Calculated properties

Q: What does MACE-MPA-0 (machine-learned potential) give for Co2MgGe (space group P4/mmm)?
A: The atomic volume is 12 Å³/atom.

When LuTaO4 (P2/c) at ambient pressure is measured, the volume is 11.92 Å³/atom (diffraction).
Task: estimate the r2SCAN result for lutetium tantalate (space group I41/a) (at 20 GPa).
Answer: atomic volume 11 Å³/atom

In the lab, unstrained Ni0.5Pt0.5 (alloy, Fm-3m) shows a saturation moment per atom of 0.22 μB (average moment per atom).
Q: What does HSE06 give for NiPt (space group P2/m) (+2% uniaxial strain along [001])?
A: The net magnetization is 0.7 Bohr magnetons per atom.

Q: What does r2SCAN give for Ni2CaO3 (space group Immm)?
A: The atomic volume is 11 Å³/atom.

Q: What does HSE06 give for Hg3BeS4 (space group P-43m) (at 0.5 GPa)?
A: The strong-absorption edge at α = 10 × 10⁴ cm⁻¹ is 2.961 eV, the R at 589 nm is 20.09 %, the RI at 589 nm is 2.610, the RI at 193 nm is 2.598 and the k at 193 nm is 1.054.

Q: What does HSE06 give for SnAg2MgSe4 (space group I-4)?
A: The m_e* is 0.14 m₀.

Task: estimate the r2SCAN result for PbRhTiLi (space group F-43m).
Answer: C44 62.17 GPa, Poisson's ratio (Voigt–Reuss–Hill average) 0.337, v_L (polycrystal) 4.476 km s⁻¹, transverse elastic wave velocity in the polycrystal 2.221 km s⁻¹ and θ_D from the mean sound velocity 294.2 K

Q: What does rVV10 give for Mn2GeBr6 (space group C2/m) (remark: doubtful)?
A: The reciprocal of the direction-averaged inverse hole effective mass is 3.741 m₀.